Q: What does DFT-r2SCAN give for AuIn7 (Fm-3m, #225)?
A: The Drude plasma frequency is 8.60 eV, the RMS Fermi velocity is 13.3 ×10⁵ m/s and the λ × ρ_0 is 9.16 ×10⁻¹⁶ Ω m².

Q: What does r2SCAN shifted to the HSE06 gap give for ordered Zr0.5Ti0.5O2 (P2/c, #13)?
A: The lowest photon energy with direct absorption coefficient α_dir ≥ 1 μm⁻¹ is 5.10 eV, the calculated onset–gap separation (E_onset − E_gap) is 0.35 eV, the lowest photon energy with direct absorption coefficient α_dir ≥ 10 μm⁻¹ is 5.22 eV, the direct absorption coefficient at 589 nm is 0.00 per μm and the ideal PCE at 0.5 μm absorber thickness (direct transitions only) is 0.0 %.

Q: What does DFT-r2SCAN give for LaSc2Pd2 (I4/mmm)?
A: The unscreened Drude plasma energy is 3.41 eV, the lowest bare plasma energy over all polarisations is 3.11 eV, the energy of the lowest-lying plasmon is 10.48 eV, the −ε′/ε″ (633 nm) is 0.35, the solar-weighted absorptance of an optically thick sample is 41 % and the visible light transmittance of a 10 nm film is 37 %.

Q: What does r2SCAN shifted to the HSE06 gap with spin–orbit coupling give for ordered Cd0.5Zn0.5Te (P3m1, #156)?
A: The zero-frequency electronic refractive index is 2.69, the high-frequency dielectric constant is 7.25, the refractive index at 589 nm is 2.96, the optical birefringence (λ → ∞) is 0.047, the optical birefringence at 589 nm is 0.089 and the lowest photon energy with direct absorption coefficient α_dir ≥ 1 μm⁻¹ is 1.58 eV.

Task: estimate the DFT-HSE06 result for Fr2CaSnCl6 (Fm-3m, #225).
Answer: calculated minimum direct band gap 4.47 eV, calculated band gap with SOC 4.38 eV and calculated direct gap E_g,dir with spin-orbit coupling included 4.38 eV

Q: What does DFT-r2SCAN give for Sc3Co2Sn7 (Cmmm, #65)?
A: The density is 6.91 g/cm³.

Task: estimate the r2SCAN+U+rVV10 result for RbV4Cl11 (Pmma).
Answer: Rb 4p PDOS per atom integrated over occupied states 6.0, normalized first moment of the occupied Rb 4p projected density of states about E_F -10.60 eV, V 3d PDOS per atom integrated over occupied states 3.5, normalized first moment of the occupied V 3d projected density of states about E_F -2.07 eV, Cl 3p PDOS per atom integrated over occupied states 5.5 and normalized first moment of the occupied Cl 3p projected density of states about E_F -3.78 eV

Q: What does DFT-r2SCAN give for V2GaC (R3m, #160)?
A: The Drude plasma frequency is 4.05 eV, the RMS Fermi velocity is 3.63 ×10⁵ m/s, the λ × ρ_0 is 12.2 ×10⁻¹⁶ Ω m², the minimum plasma frequency is 2.14 eV, the highest plasma frequency ω_p in any direction is 4.73 eV and the figure of merit ρλ along the optimal transport axis is 9.22 ×10⁻¹⁶ Ω m².

Q: What does DFT-r2SCAN give for Er5Ni2Te2 (Cmcm, #63)?
A: The ε_2^inter(0.5 eV) is 50, the ε_2^inter(0.75 eV) is 26, the ε_2^inter(1 eV) is 23, the ε_2^inter(1.25 eV) is 19, the ε_2^inter(1.5 eV) is 15 and the ε_2^inter(2 eV) is 11.

Task: estimate the r2SCAN+rVV10 result for C15H19NO4 (P-1).
Answer: electron effective mass at 14° from [011] 8.3 m0, electron effective mass at 3° from [1−11] 18 m0 and electron eff. mass (22° off the (100) normal) 36 m0

Experimentally, LaBiOS2 (P4/nmm) has an optical gap of 1.0 eV (from a Tauc plot that assumes a direct transition, at an unstated temperature, by diffuse reflectance, on a powder) and a band gap of 1.0 eV (tetragonal layered, CeOBiS2 type, powder, diffuse reflectance).
Q: What does GW (G0W0@r2SCAN) give for tetragonal LaBiOS2?
A: The calculated minimum direct band gap is 1.37 eV, the quasiparticle renormalization factor Z at the VBM is 0.76, the QP renormalization factor Z_CBM is 0.78, the calculated band gap with SOC is 0.83 eV and the calculated direct gap E_g,dir with spin-orbit coupling included is 0.83 eV.

Q: What does r2SCAN+rVV10 give for AgICl2 (C2/m)?
A: The shortest I–Cl distance is 2.59 angstrom and the shortest Ag–Cl distance is 2.73 angstrom.

Q: What does r2SCAN+U give for BiCu2O3 (C2/m)?
A: The calculated band gap with SOC is 0.00 eV.

Q: What does DFT-r2SCAN give for Na2PO2N (Cmc21, #36)?
A: The average Na Bader charge is 0.87 e, the average P Bader charge is 3.76 e, the average O Bader charge is -1.62 e and the average N Bader charge is -2.26 e.

Q: What does DFT-r2SCAN give for Nb3Mn8Al (Cm)?
A: The V_zz(Al) is 0.95 ×10²¹ V/m², the η of the EFG at Al is 0.98, the Al quadrupolar coupling constant C_Q (absolute value) is 3.35 MHz and the highest Al NQR frequency is 0.890 MHz.

Task: estimate the DFT-r2SCAN result for Ba2PtSnO6 (R-3m, #166).
Answer: mean Bader basin volume V_Bader of Ba 22.9 Å^3, mean Bader basin volume V_Bader of Pt 12.2 Å^3, mean Bader basin volume V_Bader of Sn 9.5 Å^3 and mean Bader basin volume V_Bader of O 13.0 Å^3

Task: estimate the DFT-r2SCAN result for BiCuO3 (P21/c, #14).
Answer: volume 14 Å³ per atom

Task: estimate the DFT-HSE06 result for Sr2Ca3Sb4 (P21/c, #14).
Answer: calculated bandgap energy 0.5 eV

Task: estimate the DFT-r2SCAN result for TiCrGe (Pnma).
Answer: net magnetic moment μ 0.0 μB/atom

Q: What does DFT-r2SCAN give for SrCu3Ge (P4/nmm, #129)?
A: The unscreened Drude plasma energy is 5.07 eV, the lowest bare plasma energy over all polarisations is 4.50 eV, the energy of the lowest-lying plasmon is 12.77 eV, the −ε′/ε″ (633 nm) is 0.51, the solar-weighted absorptance of an optically thick sample is 38 % and the visible light transmittance of a 10 nm film is 30 %.

Task: estimate the DFT-r2SCAN result for fresnoite (Ba2TiSi2O8).
Answer: average Ba Bader charge 1.67 e, average Ti Bader charge 2.29 e, average Si Bader charge 3.31 e and average O Bader charge -1.53 e

Task: estimate the DFT-HSE06 result for Ag2CuF5 (Pbam, #55).
Answer: calculated bandgap energy 0.0 eV

Task: estimate the DFT-r2SCAN result for YPd8Zn2 (C2/m).
Answer: absorption cross section per unit volume of a small sphere in water from 400 to 700 nm 17 μm²/μm³ and absorption cross section per unit volume of a small sphere in water from 700 to 1350 nm 4.8 μm²/μm³

Task: estimate the DFT-r2SCAN result for Ti8Ir7Al15 (Imm2).
Answer: Drude plasma frequency 1.41 eV, RMS Fermi velocity 1.41 ×10⁵ m/s, λ × ρ_0 38.8 ×10⁻¹⁶ Ω m², minimum plasma frequency 1.29 eV, highest plasma frequency ω_p in any direction 1.51 eV and figure of merit ρλ along the optimal transport axis 34.0 ×10⁻¹⁶ Ω m²